DFT results

Compound & Symmetry & System & measured & Method & Result \\
\hline
monoclinic InSbF$_{6}$ & C2/m, #12 & [100] axis strained uniaxially by -3% & - & hybrid DFT (HSE06) & lattice constant a 10.00 Å; lattice constant b 6.077 Å; lattice constant c 5.860 Å; density 3.935 g/cm³; mean distance to the nearest neighbour 2.099 Å; shortest distance from In to its first shell of neighbours 2.085 Å \\
trigonal BaFeSbO$_{6}$ & P312, #149 & treated as non-magnetic & - & DFT (r2SCAN) & lattice constant a 5.128 Å; lattice constant c 5.755 Å; density 5.207 g/cm³; mean distance to the nearest neighbour 1.964 Å \\
rhombohedral barium aluminum zirconium oxide BaAl$_{2}$ZrO$_{6}$ & R32, #155 & - & - & hybrid DFT (HSE06) & lattice constant a 5.332 Å; lattice constant c 13.12 Å; density 5.836 g/cm³; mean distance to the nearest neighbour 1.990 Å \\
triclinic tin telluride Sn$_{2}$Te$_{3}$ & P1, #1 & - & - & DFT (r2SCAN) & lattice constant a 6.590 Å; lattice constant b 6.678 Å; lattice constant c 9.471 Å; density 5.966 g/cm³; mean distance to the nearest neighbour 2.890 Å \\
monoclinic beryllium arsenide BeAs$_{2}$ & C2/c, #15 & at p = 16 GPa & - & hybrid DFT (HSE06) & lattice constant a 10.14 Å; lattice constant b 10.14 Å; lattice constant c 7.947 Å; density 5.454 g/cm³; mean distance to the nearest neighbour 2.108 Å; shortest distance from Be to its first shell of neighbours 2.088 Å \\
orthorhombic lead tin selenide PbSn$_{2}$Se$_{3}$ & Immm, #71 & (001) biaxial strain, ε = +2.25% & - & DFT (r2SCAN) & lattice constant a 4.386 Å; lattice constant b 6.209 Å; lattice constant c 12.68 Å; density 6.554 g/cm³; mean distance to the nearest neighbour 3.028 Å; shortest distance from Se to its first shell of neighbours 3.011 Å \\
cubic potassium sodium niobium oxide K$_{3}$NaNb$_{4}$O$_{12}$ & Im$\bar{3}$m, #229 & (111) biaxial strain, ε = -1.2% & - & DFT (r2SCAN) & lattice constant a 7.932 Å; density 4.686 g/cm³; mean distance to the nearest neighbour 2.142 Å; shortest distance from Nb to its first shell of neighbours 1.983 Å; longest distance from Nb to its first shell of neighbours 1.983 Å; strain normal to the (111) plane 1.004 % \\
tetragonal cadmium gallium oxide CdGa$_{2}$O$_{4}$ & P$\bar{4}$2m, #111 & - & CdGa2O4 (spinel, Fd-3m): density = 6.62 g/cm³ (X-ray density) & hybrid DFT (HSE06) & lattice constant a 4.356 Å; lattice constant c 5.249 Å; density 5.265 g/cm³; mean distance to the nearest neighbour 1.905 Å \\
tetragonal strontium gold aluminum germanide SrAuAl$_{2}$Ge & I4mm, #107 & at p = 0.5 GPa & - & DFT (r2SCAN) & lattice constant a 4.289 Å; lattice constant c 11.27 Å; density 6.587 g/cm³; mean distance to the nearest neighbour 2.703 Å; shortest distance from Al to its first shell of neighbours 2.540 Å; longest distance from Al to its first shell of neighbours 3.033 Å \\
C7H7IN2Se & P-1 & at 2 GPa & - & HSE06+D3 & lattice constant a 5.110 Å; lattice constant b 8.651 Å; lattice constant c 9.545 Å; density 2.609 g/cm³; mean distance to the nearest neighbour 1.208 Å; mean distance from the Se site to its first shell of neighbours 1.848 Å \\
monoclinic Ge$_{3}$Se$_{4}$ & C2/m, #12 & (010) biaxial strain, ε = +0.8% & - & DFT (r2SCAN) & lattice constant a 14.60 Å; lattice constant b 3.736 Å; lattice constant c 6.648 Å; density 5.452 g/cm³; mean distance to the nearest neighbour 2.639 Å; shortest distance from Se to its first shell of neighbours 2.594 Å \\
3R-TaS$_{2}$ & - & [1$\bar{1}$00] axis strained uniaxially by -1% & unstrained TaS2 (3R, R3m): a = 3.32, c = 17.9 Å; unstrained TaS2 (trigonal): density = 7.16 g/cm³ (powder, x-ray diffraction) & r2SCAN+D3(BJ) & lattice constant a 3.299 Å; lattice constant c 18.32 Å; density 7.023 g/cm³; mean distance to the nearest neighbour 2.457 Å; shortest distance from S to its first shell of neighbours 2.457 Å; longest distance from S to its first shell of neighbours 2.468 Å \\
ZnHfN2 & I41/amd & - & - & DFT (r2SCAN) & lattice constant a 4.342 Å; lattice constant c 9.574 Å; density 10.01 g/cm³; mean distance to the nearest neighbour 2.179 Å \\
monoclinic intermetallic Ni$_{6}$Au$_{2}$SnPb$_{11}$ & Pm, #6 & - & - & DFT (r2SCAN) & lattice constant a 7.744 Å; lattice constant b 4.444 Å; lattice constant c 13.22 Å; density 11.69 g/cm³; mean distance to the nearest neighbour 2.735 Å; β of the conventional cell 101.1 ° \\
hexagonal zinc telluride ZnTe & P6$_{3}$/mmc, #194 & at p = 4 GPa & ZnTe (cubic, F-43m) at ambient pressure: density = 5.636 g/cm³ (single crystal, 298 K) & DFT (PBEsol) & lattice constant a 4.417 Å; lattice constant c 6.115 Å; density 6.202 g/cm³; mean distance to the nearest neighbour 2.550 Å; shortest distance from Te to its first shell of neighbours 2.550 Å; longest distance from Te to its first shell of neighbours 2.550 Å \\
orthorhombic intermetallic Ta$_{3}$W & Immm, #71 & - & - & DFT (r2SCAN) & lattice constant a 3.256 Å; lattice constant b 4.626 Å; lattice constant c 9.262 Å; density 17.30 g/cm³; mean distance to the nearest neighbour 2.778 Å \\
tetragonal uranium nickel carbide UNiC$_{2}$ & P4/nmm, #129 & - & a = 3.512, c = 7.339 Å (polycrystal, powder X-ray diffraction) & DFT (PBEsol) & lattice constant a 3.452 Å; lattice constant c 7.253 Å; density 12.32 g/cm³; mean distance to the nearest neighbour 1.823 Å \\
orthorhombic titanium nickel germanide Ti$_{3}$Ni$_{4}$Ge$_{4}$ & Immm, #71 & at p = 6 GPa & - & DFT (r2SCAN) & lattice constant a 3.737 Å; lattice constant b 6.356 Å; lattice constant c 12.28 Å; density 7.617 g/cm³; mean distance to the nearest neighbour 2.395 Å; shortest distance from Ni to its first shell of neighbours 2.278 Å \\
monoclinic bismuth oxide BiO$_{2}$ & C2/c, #15 & (100) biaxial strain, ε = -3% & BiO2 (C2/c): a = 12.367, b = 5.118, c = 5.567 Å (powder diffraction, on the paper's own axes) & hybrid DFT (HSE06) & lattice constant a 12.57 Å; lattice constant b 4.966 Å; lattice constant c 5.506 Å; density 9.719 g/cm³; mean distance to the nearest neighbour 2.090 Å; shortest distance from Bi to its first shell of neighbours 2.072 Å \\
rhombohedral lead cadmium tin telluride Pb$_{3}$CdSnTe$_{5}$ & R3m, #160 & ordering with R3m symmetry, 29% of pairs unlike & - & DFT (r2SCAN) & lattice constant a 4.533 Å; lattice constant c 55.48 Å; density 7.523 g/cm³; mean distance to the nearest neighbour 3.178 Å \\
NbVBr6 & Fm-3m & at 2 GPa & - & DFT (r2SCAN) & lattice constant a 10.19 Å; density 3.917 g/cm³; mean distance to the nearest neighbour 2.536 Å; shortest distance from V to its first shell of neighbours 2.560 Å; longest distance from V to its first shell of neighbours 2.560 Å; change in volume -4.978 % \\
tetragonal intermetallic Rh$_{5}$Pt$_{4}$ & I4/mmm, #139 & [110] axis strained uniaxially by +1.5% & - & DFT (r2SCAN) & lattice constant a 8.250 Å; lattice constant c 3.843 Å; density 16.44 g/cm³; mean distance to the nearest neighbour 2.704 Å; shortest distance from Rh to its first shell of neighbours 2.676 Å; longest distance from Rh to its first shell of neighbours 2.787 Å \\
monoclinic hafnium tin platinum selenide HfSnPt$_{2}$Se$_{8}$ & P2/m, #10 & (001) biaxial strain, ε = -1.5% & - & r2SCAN+rVV10 & lattice constant a 6.294 Å; lattice constant b 3.706 Å; lattice constant c 12.09 Å; density 7.766 g/cm³; mean distance to the nearest neighbour 2.551 Å; shortest distance from Sn to its first shell of neighbours 2.630 Å \\
tetragonal dysprosium copper nickel germanide DyCuNiGe$_{2}$ & I$\bar{4}$m2, #119 & - & - & DFT (PBEsol) & lattice constant a 4.007 Å; lattice constant c 9.987 Å; density 8.906 g/cm³; mean distance to the nearest neighbour 2.512 Å; shortest distance from Dy to its first shell of neighbours 3.091 Å; longest distance from Dy to its first shell of neighbours 3.201 Å \\